## Al3 C3 Sc1 (P-6m2)
PBEsol results
V/N: 13.3 Å3/atom
experimental value: Al3 C3 Sc1 (P63/mmc): volume = 11.68 Å³/atom (diffraction)

## antifluorite K2ReBr6 (Fm-3m), (001) in-plane biaxial strain of -1.2%
CHGNet 0.3.0 (machine-learned potential) results
remark: not the ground state
V/N: 32.8 Å3/atom
experimental value: unstrained K2ReBr6 (Fm-3m): volume = 31.65 Å³/atom (diffraction)

## HYO2 (Pmn21)
r2SCAN results
V/N: 11.6 Å3/atom

## Cu2 O2 Pb1 (I4_1/amd)
LDA+U results
V/N: 14.1 Å3/atom
experimental value: Cu2 O2 Pb1 (C2/c): volume = 15.08 Å³/atom (diffraction)

## Al3 As1 N1 P1 (P3m1)
PBE results
V/N: 18.0 Å3/atom

## C49 HfGe2
PBEsol results
V/N: 17.5 Å3/atom
experimental value: volume = 18.03 Å³/atom (diffraction)

## C1 Si9 (R3m)
WC results
V/N: 18.3 Å3/atom

## Ga1 In1 Te4 Zn1 (C2), (001) in-plane biaxial strain of -1.5%
PET-OMat-S (machine-learned potential) results
V/N: 32.6 Å3/atom

## wurtzite-derived Zn3MoN4
PET-OMAD-S (machine-learned potential) results
V/N: 12.0 Å3/atom
experimental value: volume = 12.33 Å³/atom (295 K, diffraction)

## C2 Ta1 V1 (P-6), 20 GPa
PET-MAD-S 1.6 (machine-learned potential) results
remark: doubtful: it relaxed to a cell whose proportions differ from the given one's by over 8%
V/N: 10.1 Å3/atom

## Ga1 S4 V1 (Cmmm)
MACE-MPA-0 (machine-learned potential) results
V/N: 19.0 Å3/atom

## Pb1 Te2 Zn1 (R-3m), 3 GPa
PBEsol results
V/N: 26.1 Å3/atom

## Cu1 O1 S1 Y1 (Pmm2), 5 GPa
PBEsol results
V/N: 15.8 Å3/atom

## Cu1 O4 Sn2 Zn1 (P4mm), 0.5 GPa
PBE+D3(BJ) results
V/N: 14.3 Å3/atom

## ordered SrZr0.5Hf0.5O3 (Amm2), initial space group Amm2
PBEsol results
V/N: 14.0 Å3/atom

## MoSTe (R3m)
PBE+D3(BJ) results
V/N: 20.4 Å3/atom

## Hg1 Se1 Te2 Zn2 (P3m1), (10-10) in-plane biaxial strain of +4.5%
PBEsol results
V/N: 29.6 Å3/atom

## C1 Li6 S1 (P-6m2)
AM05 results
V/N: 12.2 Å3/atom

## As1 Ga2 In1 P2 (Imm2)
PBE results
V/N: 23.5 Å3/atom

## As5 Ga1 In5 Sb1 (P3m1)
PET-MAD-S 1.6 (machine-learned potential) results
V/N: 28.5 Å3/atom

## Bi (P63/mmc)
AM05 results
V/N: 30.2 Å3/atom
experimental value: Bi (R-3m): volume = 34.99 Å³/atom (4 K, diffraction)

## LiCu3O8 (Amm2)
PBE results
V/N: 11.5 Å3/atom

## Ti4AlN3 (P63/mmc), +2% biaxial strain in the (0001) plane
PBEsol results
V/N: 11.4 Å3/atom
experimental value: unstrained Ti4AlN3 (P63/mmc): volume = 11.33 Å³/atom (diffraction)

## C5 Ta4 Zr1 (R-3m), (0001) in-plane biaxial strain of -1.5%
PET-OMAD-S (machine-learned potential) results
V/N: 11.1 Å3/atom